Simulation summary

tetragonal osmium(IV) oxide (OsO₂) (space group I4/m), compare: structure by LDA => volume V calculated within the local density approximation (LDA) 11.07 A^3/atom, LDA formation energy -1.145 eV/atom; vs experiment: OsO2 (P42/mnm): volume 10.75 Å³/atom (diffraction), formation enthalpy -70.4 kcal/mol (298 K)